First-principles data

At the r2SCAN+rVV10 level, Rb$_5$AgO$_2$S (space group P4/mmm) shows an ab-plane effective electron mass of 1.1 mₑ and a m$_e$* along c of 1.6 mₑ.

According to r2SCAN+U, NpO$_2$Cl$_2$ (space group Pnma) has an E$_{hull}$ of 0.0 meV/atom and a density of 5.26 g/cm^3.

Experimentally, RbIO3 (R3m) has an optical gap of 4.0 eV (at an unstated temperature). At the hybrid DFT (HSE06) level, RbIO3 (space group R3m) shows a theoretical direct band gap of 3.97 eV, a theoretical band gap with SOC of 3.74 eV and a theoretical minimum direct band gap with spin-orbit coupling of 3.74 eV.

At the r2SCAN+U+rVV10 level, C$_4$H$_8$N$_2$NiO$_6$ (space group P2$_1$/c) shows a N 2p PDOS per atom integrated over occupied states of 4.1, a N 2p-band center vs. VBM (occupied states) of -5.72 eV, a H 1s PDOS per atom integrated over occupied states of 0.7, a H 1s-band center vs. VBM (occupied states) of -6.91 eV, a Ni 3d PDOS per atom integrated over occupied states of 8.2 and a Ni 3d-band center vs. VBM (occupied states) of -2.13 eV.

According to DFT (r2SCAN), Y$_4$C$_2$F (space group Imma) has a V/N of 19.0 Å³ per atom.

At the DFT (r2SCAN) level, Ra$_2$CdGe$_2$O$_7$ (space group P$\bar{4}$2$_1$m) shows an average QTAIM charge of Ra of 1.69 e, an average QTAIM charge of Cd of 1.28 e, an average QTAIM charge of Ge of 2.40 e and an average QTAIM charge of O of -1.35 e.

According to DFT (r2SCAN), CsZnBP$_2$O$_8$ (space group P$\bar{1}$) has an E(VB) − E(VB−1) of 0.00 eV.

At the DFT (r2SCAN) level, the Sr-Co-In compound SrCoIn$_4$ (space group Pmma) shows a logarithmic volume derivative of the magnetic moment of 5.83 and a bulk modulus −V(∂P/∂V) of 50.9 GPa.

According to DFT (r2SCAN), RaSr$_2$F$_6$ (radium strontium fluoride) (space group I4/mmm) has a F 2p PDOS per atom integrated over occupied states of 5.8 and a F 2p-band center vs. VBM (occupied states) of -0.91 eV.

At the r2SCAN+rVV10 level, the La-Sn-Bi compound LaSnBi$_2$ (space group P4/mmm) shows a V/N of 29.7 Å³ per atom.

According to DFT (r2SCAN), the Hf-Co-Al compound HfCo$_4$Al$_8$ (space group I4/mmm) has an elastic modulus c$_{11}$ of 335 GPa, an elastic modulus c$_{12}$ of 81.5 GPa, an elastic modulus c$_{13}$ of 65.7 GPa, an elastic modulus c$_{33}$ of 324 GPa, an elastic modulus c$_{44}$ of 81.8 GPa and an elastic modulus c$_{66}$ of 101 GPa.

At the r2SCAN shifted to the HSE06 gap level, LaAcPa$_2$O$_8$ (lanthanum actinium protactinium oxide) (space group I$\bar{4}$m2) shows a static refractive index n(0) of 2.16, an electronic dielectric constant of 4.68, an optical constant n at 589 nm of 2.22, a static electronic birefringence of 0.015, a birefringence Δn at 589 nm of 0.019 and a constringence of 28.

At the r2SCAN+rVV10 level, Ba3Ru2O7 (space group Cmmm) shows a theoretical electronic band gap of 0.00 eV.

At the r2SCAN+rVV10 level, GaS$_2$ (gallium sulfide) (space group P$\bar{1}$) shows a valence-band density-of-states effective mass of 5.0 mₑ, a 300 K effective density of valence-band states N$_V$ of 2.8e+20 cm⁻³ and an E(VB) − E(VB−1) of 1.55 eV.

According to DFT (r2SCAN), LaPdAu3 (space group P21/m) has a ħω_p (intraband, unscreened) of 3.38 eV, a minimum unscreened ħω_p over polarizations of 3.18 eV, a first (lowest) plasmon energy of 10.31 eV, a solar absorptivity of the opaque material of 43 %, a visible light transmittance of a 10 nm film of 31 % and a spectral width of the hyperbolic regime of 0.00 eV.

At the DFT (r2SCAN) level, Sr$_2$Al$_2$Si (strontium aluminum silicide) (space group C2/m) shows a ħω_p (intraband, unscreened) of 2.56 eV, a minimum unscreened ħω_p over polarizations of 1.06 eV, a first (lowest) plasmon energy of 11.88 eV, a solar absorptivity of the opaque material of 53 %, a visible light transmittance of a 10 nm film of 31 % and a spectral width of the hyperbolic regime of 0.31 eV.